Calculated properties

Compound  Symmetry  System  Method  Remark  Result  lab value
YTaN2O (010) surface  Pmc2_1  film 12.2 angstroms in thickness  AM05  -  electron affinity χ 2.83 eV  -
RbSrCl2Br  P4/mbm  -  sX-LDA  -  calculated minimum vertical band gap 5.363 eV; hole effective mass (harmonic mean over directions) 2.046 m_e  -
TiPd5Si  P4/mmm  neutral Ti-on-Pd antisite (12-fold site), 28-atom cell  DFT (PBEsol)  -  DOS within ~0.4 eV of EF 0.472 states/eV per atom  -
VMo6 intermetallic  R-3m  -  SevenNet-l3i5 (machine-learned potential)  -  lowest optical phonon frequency at Γ (imaginary shown as negative) 112.4 cm^-1  -
Pb3Hf2TiO9 (lead hafnium titanium oxide)  P3m1  neutral antisite Ti on the Hf sublattice (site 1 of 2), 30-atom cell, chemical potentials of the pure elements  MACE-MPA-0 (machine-learned potential)  -  E_form 1.49 eV  -
Y2Co2Zn intermetallic  P4/mbm  Li-for-Zn substitution, substituted fraction x = 1/6  DFT (PBEsol)  doubtful: the cells may be in different spin or electronic states, so their differences needn't come from the stated change  substitution energy 0.73 eV  -
RbAuCl4 (rubidium gold chloride)  C2/c  S-for-Cl substitution (4-fold site), substituted fraction x = 1/24  r2SCAN meta-GGA  -  net spin magnetization integrated over the cell 1 μB; highest spin moment of any atom 0.606 μB  -
PtCuZn3 intermetallic  C2/c  (001) surface, film 8.7 angstroms in thickness  HSE06 hybrid DFT  doubtful  DOS within ~0.2 eV of EF 0.292 states/eV per atom  -
Hf3SSe3Te2  Cm  -  r²SCAN+D3(BJ)  -  calculated Eg 0.17 eV  -
LuRhSn intermetallic  P-62m  -  HSE06 hybrid DFT  -  DOS within ~0.2 eV of EF 0.444 states/eV per atom  -
Li2O  Fm-3m  Hg substituting for Li, 1 in 32  r2SCAN meta-GGA  -  net spin magnetization integrated over the cell 1 μB; highest spin moment of any atom 0.147 μB  -
TiNbWAl5 intermetallic  P4/mmm  -  HSE06 hybrid DFT  -  DOS within ~0.4 eV of EF 0.384 states/eV per atom  -
LaAg2Si2 (lanthanum silver silicide)  I4/mmm  (100) surface, film 8.5 angstroms in thickness  HSEsol  -  DOS within ~0.2 eV of EF 0.387 states/eV per atom  -
Mn3Ni intermetallic  P6_3/mmc  (0001) surface, film 5.9 angstroms in thickness  r2SCAN meta-GGA  -  calculated Eg 0.00 eV  -
PbBi2S4 (lead bismuth sulfide)  R-3m  neutral Bi-site vacancy, 28-atom cell, chemical potentials of the pure elements  BEEF-vdW  doubtful: it includes the strain energy of another functional's geometry  E_form 3.65 eV  -
gamma-CuTi-type TiAg (101) surface  -  film 10.8 angstroms in thickness  rMS-RPBEl  -  work function Φ 3.91 eV  -
ZnTe  F-43m  Nb substituting for Zn, 1 in 16  HSE06 hybrid DFT  doubtful: the k-mesh, or the interpolation on it, may be too coarse  calculated gap between the highest occupied and lowest unoccupied levels 0.238 eV  -
BeGaAlTe4 (beryllium gallium aluminum telluride)  I-4  neutral antisite Ga on the Al sublattice, 35-atom cell, chemical potentials of the pure elements  HSE06 hybrid DFT  -  E_form 0.35 eV  -
La2Mn2CGe2 (010) surface  C2/m  film 8.2 angstroms in thickness  HSE06 hybrid DFT  doubtful: it includes the strain energy of another functional's geometry  surface formation energy 0.18 J/m²  -
CaAg2Ga intermetallic  Pnma  (100) surface, film 11.6 angstroms in thickness  HSE06 hybrid DFT  -  calculated Eg 0.00 eV  -
wolframite-type ScTaO4  P2/c  Ce-for-Sc substitution, substituted fraction x = 1/4  r2SCAN meta-GGA  -  net spin magnetization integrated over the cell 1 μB; highest spin moment of any atom 0.942 μB  -
Zr2InAl intermetallic  P4/mmm  Zn-for-Al substitution, substituted fraction x = 1/8  DFT (PBEsol)  -  DOS within ~0.4 eV of EF 0.679 states/eV per atom  -
La3PdAl3Si2 (lanthanum palladium aluminum silicide)  P31m  Cu-for-Si substitution, substituted fraction x = 1/12  r2SCAN meta-GGA  -  DOS within ~0.4 eV of EF 0.472 states/eV per atom  -
Pb2SSe (110) surface  I4_1/amd  film 6.4 angstroms in thickness  HISS+SOC  -  calculated Eg 0.00 eV  bulk PbS0.5Se0.5 (alloy, Fm-3m): band gap 0.33 eV (300 K)